Simulation summary

- CaKMnO4 (space group Fdd2, No. 43): DFT (r2SCAN) calculated E_g 1.74 eV
- BiCa2CrO6 (space group Cmc2_1, No. 36): r²SCAN+U spin polarisation of the current along its most favourable direction 0.0 %, maximum altermagnetic spin splitting 0.00 eV, avg. altermagnetic splitting ΔE_avg 0.000 eV, energy gain of the most stable altermagnetic configuration over the lowest non-altermagnetic one -0.9 meV per magnetic atom
- As3P2Ta4V (space group P6_3/mmc, No. 194): DFT (r2SCAN) atomic volume 16.5 Å³ per atom
- ZnSiF6 (zinc silicofluoride) (space group R-3, No. 148): DFT (r2SCAN) density 3.90 g/cm^3, signed distance to the hull of all other phases (positive above) -31 meV per atom, cohesive energy E_c 4.54 eV/atom
- LaCrSe2Cl (space group Cmcm): DFT (r2SCAN) total magnetic moment per atom 0.00 Bohr magnetons per atom
- MoSi2-type PdTi2: DFT-PBE shear modulus 62 GPa, tensile modulus 162 GPa
- Cs3F9W2 (space group R3m, No. 160): r²SCAN+U atomic volume 19.7 Å³ per atom
- GaLa2O6Sc (space group R-3, No. 148): derived from the RPA on formation and cohesion (on PBEsol's orbitals) RPA formation energy per O atom -5.54 eV
- Mg3NiO4 (space group Pm-3m, No. 221): r²SCAN+rVV10 density 4.45 g/cm^3, signed distance to the hull of all other phases (positive above) -5 meV per atom, cohesive energy E_c 5.31 eV/atom
- AlCuTa (space group Cmcm, No. 63): DFT (r2SCAN) density 10.50 g/cm^3, cohesive energy E_c 5.48 eV/atom, electronic DOS g(E_F) 0.40 per eV per atom
- CCr2Si2Y (space group P4/mmm, No. 123): DFT (r2SCAN) density 5.20 g/cm^3, cohesive energy E_c 5.13 eV/atom, electronic DOS g(E_F) 0.43 per eV per atom
- AlInSe3 (space group R3m, No. 160): DD-RSH-CAM with spin-orbit coupling calculated DD-RSH-CAM minimum direct gap minus fundamental gap 0.02 eV
- KGdO2 (space group R-3m): DFT (r2SCAN) density 5.70 g/cm^3, signed distance to the hull of all other phases (positive above) -153 meV per atom, cohesive energy E_c 5.56 eV/atom [experiment: density 5.65 g/cm³ (α-NaFeO2 type, powder, directly measured, not X-ray density)]
- GaGd3S6 (space group P2_1/c, No. 14): DFT-PBE atomic volume 22.6 Å³ per atom
- Ag3CuF6 (space group P4/mnc): DFT (r2SCAN) calculated minimum direct energy gap 0.57 eV
- O6RbV2Y (space group P4/mmm, No. 123): r²SCAN+U atomic volume 14.4 Å³ per atom
- NiFe2O4 (NFO) (space group Pmma, No. 51): r²SCAN+U formation energy per atom -1.54 eV/atom [experiment: NiFe2O4 (alloy, Fd-3m): formation enthalpy -1071 kJ/mol, or -1.585 eV/atom (298.15 K, assessed experimental thermochemistry)]
- EuGeMn2Si (space group I4mm, No. 107): DFT (r2SCAN) total magnetic moment per atom 1.37 Bohr magnetons per atom
- Ac2BeO6Si (space group Fm-3m, No. 225): DFT (r2SCAN) density 8.92 g/cm^3, signed distance to the hull of all other phases (positive above) 248 meV per atom, cohesive energy E_c 6.48 eV/atom
- ClLuO2Pb (space group P2_1/m, No. 11): hybrid DFT (HSE06) calculated E_g 4.20 eV
- Ba2Bi2O5 (space group C2/m, No. 12): DFT (r2SCAN) atomic volume 20.9 Å³ per atom
- HfFe2Si2 (space group I4/mmm): DFT (r2SCAN) largest local moment 2.51 μ_B, J_s 0.00 T, magnitude of the spin polarization at the Fermi level 0.0 %, FM stabilisation energy against the most favourable competing order -18 meV per magnetic atom
- As2BaO8Sn (space group P321, No. 150): DFT (r2SCAN) density 4.84 g/cm^3, cohesive energy E_c 4.67 eV/atom
- orthorhombic lithium manganese(III) oxide: r²SCAN+U density 4.23 g/cm^3, signed distance to the hull of all other phases (positive above) 10 meV per atom [experiment: density 4.2 g/cm³ (orthorhombic)]